DFT results

## ordered Sn0.5Ge0.5S (R-3m)
DFT-LDA results
cell volume per atom: 21.1 Å3/atom

## t-hafnium dioxide, P = 12 GPa
r2SCAN meta-GGA results
cell volume per atom: 10.4 Å3/atom
measured: HfO2 (P21/c) at ambient pressure: volume = 11.53 Å³/atom (diffraction)

## Ag2AlInTe4 (I-4)
GGA-PBE results
cell volume per atom: 33.0 Å3/atom

## Cs2PdBr4 (cesium tetrabromopalladate) (P4/mmm)
PET-OMat-S (machine-learned potential) results
cell volume per atom: 45.0 Å3/atom

## Hf2Ti3N5 (C2/m), +2% biaxial strain in the (001) plane
GGA-PBEsol results
cell volume per atom: 10.5 Å3/atom

## Cs2SrPbCl6 (P4/mmm)
GGA-PBE results
cell volume per atom: 37.6 Å3/atom

## TiCuAl4 (Amm2), +1% biaxial strain in the (001) plane
GGA-PBE results
cell volume per atom: 15.4 Å3/atom

## MgSiN2 (magnesium silicon nitride) (P-6m2)
r2SCAN+D3(BJ) results
cell volume per atom: 9.6 Å3/atom

## C40 chromium disilicide (P6222), +3% [0001] uniaxial strain
SevenNet-0 (machine-learned potential) results
cell volume per atom: 12.0 Å3/atom
measured: unstrained CrSi2 (P6422): volume = 12.02 Å³/atom (diffraction)

## HfTiVN3 (P3m1)
DFT-LDA results
cell volume per atom: 9.5 Å3/atom

## Ti2N2O (Cc)
GGA-PBE results
cell volume per atom: 10.6 Å3/atom

## ordered NaCl0.8I0.2 (P4/mmm)
GGA-PBE results
cell volume per atom: 26.4 Å3/atom

## ScPb2NbO6 (Pmm2)
GGA-PBEsol results
cell volume per atom: 13.6 Å3/atom

## La2CuSi (P4/mmm)
GGA-PBE results
cell volume per atom: 24.9 Å3/atom

## Ti6CN5 (C2/m), biaxially strained by -1.5% in the (001) plane
GGA-PBE results
cell volume per atom: 9.5 Å3/atom

## MnFeC2O6 (R-3)
GGA-PBE results
cell volume per atom: 10.3 Å3/atom